DFT results

1. TiMo2SiN2 in P4mm, on the lattice of CrMo2SiN2: BEEF-vdW calculated electronic band gap 0.00 eV
2. rutile GeO2 in P42/mnm, -0.5% uniaxial strain along [100]: DFT (r2SCAN) average volume per atom 9.3 A^3/atom; vs experiment: unstrained GeO2 (P42/mnm): volume 9.26 Å³/atom (diffraction)
3. tetragonal Au₄Sn in I4/m: BEEF-vdW calculated electronic band gap 0.00 eV
4. trigonal In₅GaP₅As in P3m1: GFN1-xTB (tight binding) (remark: without LO-TO splitting) maximum zone-center phonon frequency (no LO-TO splitting) 363 1/cm
5. trigonal NbWMn₄ in P-3m1: r²SCAN+SOC (remark: doubtful: the average over energy may be far from the value at the Fermi level itself, and can even change the other way) density of electronic states g(E) within roughly 0.4 eV on either side of the Fermi level 1.291 states/eV per atom
6. TlCu3Se2 in C2/m, -1.5% biaxial strain in the (001) plane: hybrid DFT (HSE06) lattice constant a 15.01 Å, cell parameter along the b axis 3.948 Å, length of lattice vector c 8.716 Å, crystallographic density D_x 7.618 g cm⁻³, average nearest-neighbour interatomic distance 2.557 Å, shortest center-to-vertex distance in the Se coordination polyhedron 2.385 Å
7. Ag4Ni4Bi in I4/mmm: PBEsol+DMFT highest long-lived on-site d-electron moment in the paramagnetic (PM) phase 0.379 μ_B, maximum equal-time d-shell moment 1.011 μ_B, quasiparticle mass enhancement 2.598
8. Chevrel-phase Mo₃Se₄: PBEsol+DMFT highest long-lived on-site d-electron moment in the paramagnetic (PM) phase 0.168 μ_B, maximum equal-time d-shell moment 1.744 μ_B, quasiparticle mass enhancement 1.133
9. monoclinic La₄BiAs₂Te in P2/m: DFT (r2SCAN) calculated electronic band gap 0.00 eV
10. C5H5NO in P41212, at 6 GPa: DSH calculated min. direct gap 5.680 eV
11. rhombohedral Zn₂In₂S₅ in R3m, -2.25% biaxial strain in (11-20), no Poisson relaxation: DFT-LDA calculated electronic band gap 0.42 eV; vs experiment: unstrained Zn2In2S5 (IIIa, R3m): band gap 2.7 eV (300 K, direct, E perpendicular to c, absorption)
12. cubic Rb₂TaBr₆ in Fm-3m: PET-MAD-S 1.6 (machine-learned potential) formation enthalpy -1.61 eV per atom
13. rhombohedral Na₂HgMnCl₆ in R3: DFT-LDA formation enthalpy -1.32 eV per atom
14. Zr6CrAs2 in P-62m, at 20 GPa: DFT (r2SCAN) ΔV/V_0 -11.87 %
15. orthorhombic Al₂NP in Pmn2₁: DFT (r2SCAN) compression modulus 125 GPa
16. tetragonal Gd₂O₂Te in I4/mmm: DFT (PBEsol) calculated electronic band gap 1.13 eV